Compound	Space group	System	Method	Remark	Result	experiment
Zr6O11	Pmm2	-	r2SCAN with spin–orbit coupling	The undoped crystal's own electrons and holes change the coefficient by 10 μV/K or more up to 10¹⁸ per cm³ at 600 K and up to 10¹⁹ at 900 K, and the second set's often at heavier doping and lower temperature too. Those values hang on the gap, and on giving electrons and holes the same relaxation time. r2SCAN usually makes a gap too narrow. HSE06 gives these bands a gap of 1.15 eV	undoped conductivity over relaxation time (c, 300 K) 2.3e-09 ×10¹⁸ per Ω m s	-
V5Mo4Co	P4/mmm	-	r2SCAN with spin–orbit coupling	-	magnetic anisotropy constant -0.034 MJ/m³; magnetic anisotropy energy -0.029 meV per magnetic atom	-
Nb2AuC	R3m	197Au Mössbauer spectrum	r2SCAN	-	quadrupole splitting (Au) -3.72 mm/s; field gradient Vzz (Au) -35.0 ×10²¹ V/m²; field gradient's asymmetry (Au) 0.00	-
In3SbS2	Pmn21	-	r2SCAN+rVV10	-	rms displacement at 298 K (S, a) 0.138 Å; rms displacement at 298 K (S, b) 0.106 Å; rms displacement at 298 K (S, c) 0.152 Å	-
MgIr3B2	P6/mmm	-	r2SCAN	-	quadrupole coupling size (Ir) 248 MHz; highest NQR line (Ir) 127 MHz; field gradient Vzz (B) 0.10 ×10²¹ V/m²; quadrupole coupling size (B) 0.095 MHz; highest NQR line (B) 0.048 MHz	-
BaAu2In2	C2/m	-	r2SCAN	-	field gradient Vzz (Au) 20.7 ×10²¹ V/m²; field gradient's asymmetry (Au) 0.74	-
MgNi3B2	P6422	-	r2SCAN with spin–orbit coupling	The undoped crystal's own electrons and holes change the coefficient by 10 μV/K or more up to 10²¹ per cm³ at 300 K, up to 10²¹ at 600 K and up to 10²¹ at 900 K, and the second set's often at heavier doping and lower temperature too. Those values hang on the overlap, and on giving electrons and holes the same relaxation time. r2SCAN can close a real gap	undoped Seebeck coefficient (a, 900 K) 8 μV/K	-
Bi(0001) coating on Al2O3(100) (β-gallia type)	-	-	r2SCAN+rVV10	-	spacing 3.21 Å	-
V5IrPt4	P4/mmm	-	r2SCAN with spin–orbit coupling	-	magnetic anisotropy constant 0.18 MJ/m³; magnetic anisotropy energy 0.032 meV per magnetic atom	-
K2HgIn2I6	P-1	-	r2SCAN+rVV10	-	field gradient Vzz (Hg) -74.3 ×10²¹ V/m²; field gradient's asymmetry (Hg) 0.38	-
Cr2CAs	P63/mmc	-	r2SCAN with spin–orbit coupling	-	orbital moments (spins along c, Cr) -0.019 μB; orbital moments (spins along c, As) 0.007 μB; orbital moments (spins along a, Cr) -0.008 μB	-
MnIr3	Pm-3m	-	r2SCAN	-	field gradient Vzz (Ir) -6.01 ×10²¹ V/m²; field gradient's asymmetry (Ir) 0.00	-
NiRhPd2	Cm	-	r2SCAN with spin–orbit coupling	-	orbital moments (spins along [0.85 0 1], Ni) 0.089 μB; orbital moments (spins along [0.85 0 1], Rh) 0.074 μB; orbital moments (spins along [1 0 −4], Ni) 0.074 μB; orbital moments (spins along [1 0 −4], Rh) 0.070 μB	-
Sc2Mn2Co15	R-3m	-	r2SCAN with spin–orbit coupling	-	magnetic anisotropy constant 0.68 MJ/m³; magnetic anisotropy energy 0.058 meV per magnetic atom; magnetic anisotropy field 1.1 T; magnetic hardness parameter 0.59; bound on the energy product 480 kJ/m³	-
IrGaAl4	I41/amd	193Ir Mössbauer spectrum	r2SCAN	-	quadrupole splitting (Ir) 0.06 mm/s; field gradient Vzz (Ir) 0.40 ×10²¹ V/m²; field gradient's asymmetry (Ir) 0.00	-
Yb(OH)2Cl	Pnma	temperature: 300 K	r2SCAN+rVV10	-	lattice thermal conductivity within one 100 nm grain (a) 1.1 W/(m K)	-
Ba3Si2B6O16	P-1	neutral silicon vacancy, silicon chemical potential at its upper limit	r2SCAN	-	unrelaxed formation energy 15.18 eV	-
SrBiSe2F	P4/nmm	-	r2SCAN shifted to the HSE06 gap with spin–orbit coupling	-	onset of direct absorption at 10 per μm 1.22 eV	-
Th2Hg	I4/mcm	-	r2SCAN	-	lowest plasmon 5.79 eV	-
Cu2ZrSeS2	C2/m	-	HSE06 with spin–orbit coupling	-	undoped Seebeck coefficient (best conducting, 900 K) -72 μV/K; undoped Seebeck coefficient (second, 600 K) 300 μV/K; undoped Seebeck coefficient (third, 900 K) 56 μV/K	-
m-lanthanum vanadate	-	at the r2SCAN geometry	G₀W₀@r2SCAN, plus r2SCAN's shift by spin-orbit coupling	-	calculated band gap 5.49 eV	band gap 3.5 eV (monoclinic monazite, powder)
ordered Hf0.5Ti0.5O2	P-1	substitutional aluminum on the hafnium site, at the allowed chemical potentials that minimize its formation energy	r2SCAN with HSE06 band edges	-	formation energy with Fermi level in mid gap 0.99 eV	-
beta-iron monoboride	-	-	r2SCAN with spin–orbit coupling	-	orbital moments (spins along b, Fe) 0.032 μB; orbital moments (spins along [0.01 0 1], Fe) 0.032 μB	-
NiIrZn	I4mm	193Ir Mössbauer spectrum	r2SCAN	-	quadrupole splitting (Ir) 1.29 mm/s; field gradient Vzz (Ir) 8.38 ×10²¹ V/m²; field gradient's asymmetry (Ir) 0.00	-